Simulation summary

- Ti3MoAl8 (space group Amm2), neutral C interstitial, 36-atom cell: DFT-r2SCAN maximum host-atom displacement 0.101 Å
- (0001)-oriented alpha-quartz GeO₂ surface, film thickness 7.6 Å: PBE0@PBE E_vac − E_VBM 10.01 eV
- CsCl-type CsH: DFT-r2SCAN (remark: doubtful: it includes the strain energy of another functional's geometry) ΔHf -0.25 eV per atom; vs experiment: CsH (Fm-3m): formation enthalpy = -54.2 kJ/mol (at 298 K, from a table of recommended values)
- (11-20)-oriented trigonal LaYO₃ surface (space group P3m1), film thickness 5.7 Å: HSE06@PBE calculated energy band gap 3.84 eV
- monoclinic Cs₃Mg₃Br₇Cl₂ (space group C2/m): DFT-r2SCAN mean interatomic distance between chlorine and its 2 nearest neighbouring atoms 2.478 Å, mean interatomic distance between bromine and its 2 nearest neighbouring atoms 2.679 Å
- monoclinic MgZnSi₂O₆ (space group Cm): MACE-MPA-0 (machine-learned potential) ΔHf -2.46 eV per atom
- BiSbTe3 (space group R3m), sheet, 1 layer: optB86b-vdW E_vac − E_VBM 5.21 eV
- NbMo, (010) film, about 9 Å thick ({110} on the underlying cubic axes), with Ta for the outermost Mo: DFT-PBE average nearest-neighbour interatomic distance 2.779 Å, thickness excluding van der Waals radii 6.995 Å, distance from a substituted site to the nearest host atom in the film 2.779 Å
- tetragonal IrPtO₄ (space group P-42₁m): DFT-PBE ΔHf -0.62 eV per atom
- monoclinic Si₃C₂Ge (space group Pm), P-for-Ge substitution (site 1 of 2), sublattice concentration 1/4: DFT-PBE near-Fermi-level density of states (DOS, window half-width ≈ 0.4 eV) 0.135 states/eV per atom
- rhombohedral SnPbCGe (space group R3m): PET-MAD-S 1.6 (machine-learned potential) average volume per atom 22.7 A^3/atom
- (10-10)-oriented hexagonal CaLiAs surface (space group P-62m), film thickness 6.2 Å: HSE06@PBE conduction band minimum below the vacuum level 2.39 eV